Relaxed structures from a DFT study of cubic SrTiO3 (Pm-3m) with Zr on 3.7% of the Ti sites (6.2×10²⁰ cm⁻³); periodic array of neutral dopants, at the undoped r2SCAN lattice

They can include metastable forms, forms that only their symmetry keeps from distorting, and reference structures, such as a clean host or a free molecule. Many lattices were held, and may come from another functional.

A doped cell (81 O, 27 Sr, 26 Ti and 1 Zr atoms), relaxed in r2SCAN on the undoped crystal's lattice:
135
Lattice="11.72 0 0 0 11.72 0 0 0 11.72" pbc="T T T"
Sr 7.813 7.813 0.006
Zr 1.953 1.953 1.953
O 3.99 1.953 1.953
Ti 5.888 1.953 1.953
O 7.813 1.953 1.953
Ti 9.738 1.953 1.953
O 11.637 1.953 1.953
O 5.88 3.915 1.953
O 9.747 3.915 1.953
O 1.953 3.99 1.953
Ti 1.953 5.888 1.953
O 3.915 5.88 1.953
Ti 5.863 5.863 1.953
O 7.813 5.873 1.953
Ti 9.763 5.863 1.953
O 11.712 5.88 1.953
O 1.953 7.813 1.953
O 5.873 7.813 1.953
O 9.754 7.813 1.953
Ti 1.953 9.738 1.953
O 3.915 9.747 1.953
O 11.712 9.747 1.953
Ti 5.863 9.763 1.953
O 7.813 9.754 1.953
Ti 9.763 9.763 1.953
O 1.953 11.637 1.953
O 5.88 11.712 1.953
O 9.747 11.712 1.953
O 5.88 1.953 3.915
O 9.747 1.953 3.915
Sr 3.939 3.939 3.939
Sr 7.813 3.912 3.912
Sr 11.688 3.939 3.939
O 1.953 5.88 3.915
O 5.861 5.861 3.911
O 9.766 5.861 3.911
Sr 3.912 7.813 3.912
Sr 7.813 7.813 3.9
Sr 11.715 7.813 3.912
O 1.953 9.747 3.915
O 5.861 9.766 3.911
O 9.766 9.766 3.911
Sr 3.939 11.688 3.939
Sr 7.813 11.715 3.912
Sr 11.688 11.688 3.939
O 1.953 1.953 3.99
Ti 1.953 1.953 5.888
O 3.915 1.953 5.88
Ti 5.863 1.953 5.863
O 7.813 1.953 5.873
Ti 9.763 1.953 5.863
O 11.712 1.953 5.88
O 1.953 3.915 5.88
O 5.861 3.911 5.861
O 9.766 3.911 5.861
Ti 1.953 5.863 5.863
O 3.911 5.861 5.861
Ti 5.865 5.865 5.865
O 7.813 5.863 5.863
Ti 9.762 5.865 5.865
O 11.716 5.861 5.861
O 1.953 7.813 5.873
O 5.863 7.813 5.863
O 9.764 7.813 5.863
Ti 1.953 9.763 5.863
O 3.911 9.766 5.861
Ti 5.865 9.762 5.865
O 7.813 9.764 5.863
Ti 9.762 9.762 5.865
O 11.716 9.766 5.861
O 1.953 11.712 5.88
O 5.861 11.716 5.861
O 9.766 11.716 5.861
Sr 7.813 0.006 7.813
O 1.953 1.953 7.813
O 5.873 1.953 7.813
O 9.754 1.953 7.813
Sr 3.912 3.912 7.813
Sr 7.813 3.9 7.813
Sr 11.715 3.912 7.813
O 1.953 5.873 7.813
O 5.863 5.863 7.813
O 9.764 5.863 7.813
Sr 0.006 7.813 7.813
Sr 3.9 7.813 7.813
Sr 7.813 7.813 7.813
O 1.953 9.754 7.813
O 5.863 9.764 7.813
O 9.764 9.764 7.813
Sr 3.912 11.715 7.813
Sr 11.715 11.715 7.813
Ti 1.953 1.953 9.738
O 3.915 1.953 9.747
O 11.712 1.953 9.747
O 1.953 3.915 9.747
O 1.953 11.712 9.747
Ti 5.863 1.953 9.763
O 7.813 1.953 9.754
Ti 9.763 1.953 9.763
O 5.861 3.911 9.766
O 9.766 3.911 9.766
Ti 1.953 5.863 9.763
O 3.911 5.861 9.766
Ti 5.865 5.865 9.762
O 7.813 5.863 9.764
Ti 9.762 5.865 9.762
O 11.716 5.861 9.766
O 1.953 7.813 9.754
O 5.863 7.813 9.764
O 9.764 7.813 9.764
Ti 1.953 9.763 9.763
O 3.911 9.766 9.766
Ti 5.865 9.762 9.762
O 7.813 9.764 9.764
Ti 9.762 9.762 9.762
O 11.716 9.766 9.766
O 5.861 11.716 9.766
O 9.766 11.716 9.766
O 1.953 1.953 11.637
O 5.88 1.953 11.712
O 9.747 1.953 11.712
Sr 3.939 3.939 11.688
Sr 7.813 3.912 11.715
Sr 11.688 3.939 11.688
O 1.953 5.88 11.712
O 5.861 5.861 11.716
O 9.766 5.861 11.716
Sr 3.912 7.813 11.715
Sr 11.715 7.813 11.715
O 1.953 9.747 11.712
O 5.861 9.766 11.716
O 9.766 9.766 11.716
Sr 3.939 11.688 11.688
Sr 7.813 11.715 11.715
Sr 11.688 11.688 11.688
